Simulation summary

DFT (PBEsol) predicts that FeCo3PdNi3 [P-4m2, tetragonal] has a N(E) within ~0.4 eV of EF of 1.102 states/eV per atom, a spin polarization near the Fermi level of -60.01 % and a largest atomic spin magnetic moment of 2.608 μ_B.

DFT (PBE) predicts that the (100) surface of ordered PdGe0.5Si0.5 [P2_1, monoclinic] (film 4.9 angstroms in thickness) has a N(E) within ~0.2 eV of EF of 0.244 states/eV per atom.

DFT (PBEsol) predicts that the (010) surface of In2Te2S [Cm, monoclinic] (film 8.5 angstroms in thickness) has a theoretical minimum vertical band gap of 1.278 eV.

DFT (PBEsol) gives a neutral Rh-on-Co antisite in RhCo [P-6m2, hexagonal] (biaxial ε∥ = +2% on (0001), 36 atoms/cell) an average outward breathing displacement of the defect's nearest neighbours of 0.029 angstrom and a maximum host-atom displacement of 0.031 angstrom.

HSE06@PBE predicts that monoclinic ZrO2 [P21/c] has a theoretical minimum vertical band gap of 5.635 eV. In the lab, it shows a smallest direct gap of 5.3 eV (monoclinic, electron energy loss spectroscopy).

rVV10 predicts that S substituting for N (next to 3 In and 3 Sc) in Sc2In2GaN5 [R3m] (1 in 20) (remark: doubtful: it includes the strain energy of another functional's geometry) has a substitution energy of 1.45 eV.

DFT (PBEsol) gives the (11-20) surface of HfTiC [R3m, rhombohedral] (film 7.9 angstroms in thickness) an average nearest-neighbour interatomic distance of 2.102 angstrom, a film thickness (nucleus to nucleus) of 6.379 angstrom and a shortest interatomic distance of 2.006 angstrom.

GFN1-xTB (tight binding) predicts that Al7Ga2P3As6 [Cm] has a mean atomic volume of 21.8 Å³ per atom.

HSE06+D3(BJ)-ATM predicts that the (11-20) surface of InGaZnO4 [R3m, rhombohedral] (film 6.7 angstroms in thickness) has a theoretical minimum vertical band gap of 3.134 eV. In experiments on bulk InGaZnO4 (R-3m), the band gap is 3.5 eV (single crystal).

DFT (PBE) gives the (11-20) surface of Y2SSe2 [P-6m2, hexagonal] (film 6.6 angstroms in thickness) a valence band maximum below the vacuum level of 3.68 eV.

HSEsol predicts that Cu4Br3Cl [P-43m] (remark: doubtful: it includes the strain energy of another functional's geometry) has a formation energy referenced to the F-43m phases of CuCl and CuBr of 3.303 meV atom⁻¹.

PET-OMat-S (machine-learned potential) gives the (100) surface of ordered Ga0.4Al0.6Sb [Imm2, orthorhombic] (film 6.5 angstroms in thickness) a surface energy of 0.52 J m-2.